At the HISS level, CrNb5 in No. 65 (at 10 GPa) shows a calculated band gap of 0.0 eV.
At the r²SCAN0 level, Li3N in No. 221 (+3% uniaxial strain along [001]) shows a calculated minimum vertical band gap of 3.410 eV.
At the DFT-PBEsol level, ordered Al0.5Ga0.5As0.75Sb0.25 in No. 38 shows a vL (polycrystal) of 4.977 km/s, a speed of sound (shear waves, polycrystal) of 2.842 km/s and a θD from elastic constants of 324.9 K.
At the PET-MAD-S 1.6 (machine-learned potential) level, Bi2O6W in No. 41 (-2.25% uniaxial strain along [010]) shows a volume of 14 Å^3/atom. Experimentally, unstrained Bi2O6W (Pca21) has a volume of 13.55 Å³/atom (diffraction).
At the MACE-MPA-0 (machine-learned potential) level, Mn2Se4Si in No. 65 shows a formation enthalpy of -0.4 eV per atom.
At the SevenNet-l3i5 (machine-learned potential) level, F2Li2SSeSr2 in No. 99 shows a VRH shear modulus G of 28.62 GPa, a Young's modulus E in the Hill approximation of 72.60 GPa, a C11 of 103.7 GPa, a C12 of 22.49 GPa, a C13 of 34.68 GPa and a C33 of 79.84 GPa.
According to DFT-r2SCAN, B2CoNiSc in No. 119 has a (ρλ)_c of 6.882 10⁻¹⁶ Ω m².
According to vdW-DF3-opt2, Li2SnI6 in R-3 (remark: without LO-TO splitting) has a highest Γ-point phonon frequency of 238 cm-1.
According to sX-LDA, CdSiBi2 in I-42d (+2% uniaxial strain along [100], other dimensions held) has a calculated band gap of 0.0 eV.
At the DFT (LDA) level, HfO3Ra in No. 221 shows a volume of 14 Å^3/atom.
According to DFT-r2SCAN, Ta2V3 in No. 69 (remark: without LO-TO splitting) has a highest Γ-point phonon frequency of 250 cm-1.
According to DFT-r2SCAN, ordered Sn0.2Ge0.4Si0.4 in No. 44 has a volume of 24 Å^3/atom.